Computed values

PET-OMat-S+D3(BJ) (machine-learned potential) predicts that HfZr₂S₆ (P3̄m1) has a volume of 18.3 Å³ per atom.
PBE+D3(BJ) predicts that rock salt magnesium oxide (+1.5% [110] uniaxial strain) has a volume of 9.4 Å³ per atom. In experiments on unstrained MgO (Fm-3m), the volume is 9.34 Å³/atom (296 K, diffraction).
DFT-PBE predicts that Ti₅Sn₃ (P6₃/mcm) (biaxially strained by -1.2% in the (0001) plane) has a volume of 18.9 Å³ per atom. When unstrained Ti5Sn3 (P63/mcm) is measured, the volume is 19.13 Å³/atom (diffraction).
DFT-PBEsol predicts that NaAu₂Ni₂P₄ (P3̄m1) has a volume of 17.0 Å³ per atom.
PBE+D3(BJ) gives β-InSe (P63/mmc) (+1% biaxial strain in the (0001) plane) a volume of 29.8 Å³ per atom.
DFT (LDA) predicts that WMo₃ (Cmmm) has a volume of 15.1 Å³ per atom.
DFT-PBE gives LaReFeSi₂ (Imma) a volume of 17.4 Å³ per atom.
DFT (LDA) gives Pb₃Sn₃S₅Se (Cm) a volume of 24.3 Å³ per atom.
DFT-PBEsol gives Sb₅Al₂P₂As₅ (R3m) a volume of 29.0 Å³ per atom.
DFT-PBEsol predicts that epsilon-FeSi-type nickel monosilicide has a volume of 11.2 Å³ per atom. When NiSi (Pnma) is measured, the volume is 12.15 Å³/atom (diffraction).
PET-MAD-S 1.6 (machine-learned potential) predicts that bcc strontium has a volume of 55.7 Å³ per atom. Experiment gives Sr (Fm-3m) a volume of 56.32 Å³/atom (diffraction).
PET-OMat-S (machine-learned potential) gives MnS (Fm-3m) (remark: not the ground state) a volume of 15.4 Å³ per atom. As measured, it has a volume of 17.82 Å³/atom (diffraction).
DFT-PBEsol gives beta-manganese dioxide (P4₂/mnm) (+0.75% [110] uniaxial strain) a volume of 9.1 Å³ per atom. In the lab, unstrained MnO2 (P42/mnm) shows a volume of 9.25 Å³/atom (diffraction).
DFT-PBEsol predicts that SnZn2O3 (Cm) has a volume of 14.6 Å³ per atom.
DFT-PBEsol predicts that ZnNi₂O₄ (Imma) (-0.75% [100] uniaxial strain) has a volume of 9.7 Å³ per atom.
DFT-PBE gives NiMn (R3̄m) a volume of 10.8 Å³ per atom. When NiMn (P4/mmm) is measured, the volume is 11.89 Å³/atom (diffraction).